Pb₂HgZnSe₄ in Pmmm; r2SCAN; enthalpy of formation: -0.42 eV/atom
Pb₇S₂Se₂Te₃ in R3̄m; optB88-vdW (remark: doubtful); electron effective mass m*: 0.14 m0
Mn4FePtPd4 in P4mm; MACE-MPA-0 (machine-learned potential) (remark: not the ground state; doubtful: it relaxed to a cell whose proportions differ from the given one's by over 8%); enthalpy of formation: -0.17 eV/atom
Cr3GaC2 in P63/mmc, +1% uniaxial strain along [11-20], other dimensions held; r2SCAN; magnetization M: 0.77 Bohr magnetons per atom
Pb₂SnS₂Te in P3̄m1; TPSS (remark: doubtful: the gap is so narrow that the bands may be inverted); electron effective mass m*: 0.11 m0
2H-silver gallium oxide; MACE-MPA-0 (machine-learned potential) (remark: without LO-TO splitting); top zone-centre optical mode: 630 cm-1 [measured: AgGaO2 (3-layer polytype, R-3m): highest zone-centre phonon 674 cm⁻¹ (powder, Raman)]
SrAg₂GeS₂Se₂ in P1; r2SCAN; a-axis lattice constant: 6.936 Å; cell length b: 7.118 Å; c-axis length: 7.848 Å; calculated density: 5.127 g/cm^3; average nearest-neighbor distance ⟨dNN⟩: 2.445 Å; shortest S–neighbor distance in the first coordination shell: 2.222 Å
UReB₃ in P6₃/mmc; r2SCAN; a-axis lattice constant: 5.061 Å; c-axis length: 5.097 Å; calculated density: 13.41 g/cm^3; average nearest-neighbor distance ⟨dNN⟩: 2.011 Å; shortest B–neighbor distance in the first coordination shell: 1.724 Å; maximum distance from B to its first-shell neighbors: 1.724 Å [measured: a = 5.083, c = 5.095 Å (diffraction)]
C₂₈H₂₂O₂S₄ in P2₁/c, at 1 gigapascals; HSE06+D3(BJ) (remark: doubtful: the cell isn't fully relaxed; without LO-TO splitting); top zone-centre optical mode: 3274 cm-1
InBi (indium bismuthide) in P4/mmm, at 2 gigapascals; LDA; density of states N(E) averaged over approximately EF ± 0.2 eV: 0.573 states/eV per atom
LuCuO₃ in Pm3̄m; SevenNet-0 (machine-learned potential); bulk modulus K: 191 GPa
Ti₄W₅ in P3̄m1, under biaxial strain of +2% in the (101̄0) plane, other dimensions fixed; r2SCAN; average nearest-neighbor distance ⟨dNN⟩: 2.642 Å; shortest Ti–neighbor distance in the first coordination shell: 2.636 Å; maximum distance from Ti to its first-shell neighbors: 3.223 Å
MgCuAgI4 in Ama2; r2SCAN; atomic volume: 35.3 Å³ per atom
Cd4SSe3 in Pmm2; PBEsol+D3(BJ); harmonic average of the effective mass of holes over crystal directions: 0.173 m0
Pb₂HfNbSe₆ in P4/mmm; optB86b-vdW; enthalpy of formation: -0.51 eV/atom
CaPt2ZnGa in P4/nmm; HSE06; density of states N(E) averaged over approximately EF ± 0.2 eV: 0.296 states/eV per atom